Within DFT (PBE), half-Heusler LiInSn(110) (film 9.4 angstroms in thickness) (remark: doubtful) is found to have a density of states within about 0.2 eV of the Fermi level of 0.069 states/eV per atom. tetragonal IrPd$_{2}$NiGe$_{2}$(100) (P4/nmm) (film 7.4 angstroms in thickness) was studied in DFT (PBEsol), where its surface energy equals 1.60 J/m2. Within DFT (PBEsol), a neutral N vacancy (next to 6 Sc) in Sc3AlN4 (R-3m) (32-atom cell) is found to have a mean outward shift of the defect site's first shell of neighbours of 0.057 Å and a largest shift of a host atom of 0.061 Å. Within rVV10, SnW3S4Se4 (P-6m2) (remark: doubtful: the cell and its end members may not have kept one structure) is found to have an energy of mixing from WSSe and SnSSe in the P-6m2 structure of 56.70 meV/atom. Within MACE-MPA-0 (machine-learned potential), orthorhombic ZnSiN$_{2}$ (Pna2$_{1}$) is found to have a volume of 10.6 Å³/atom. tetragonal Li$_{3}$PSe$_{4}$(100) (I-42m) (film 6.0 angstroms in thickness) was studied in hybrid DFT (HSE06), where its electron affinity equals 2.98 eV. marcasite-type CrSb$_{2}$ was studied in DFT (PBE) (remark: not the ground state), where its magnetic moment equals 0.95 μB/atom. Experimentally, CrSb2 (I4/mcm) has a saturation moment per atom of 0.4 μB (saturation moment). orthorhombic Ti$_{5}$C$_{2}$N$_{3}$ (Immm) was studied in DFT (PBE), where its density of states within about 0.2 eV of the Fermi level equals 0.372 states/eV per atom.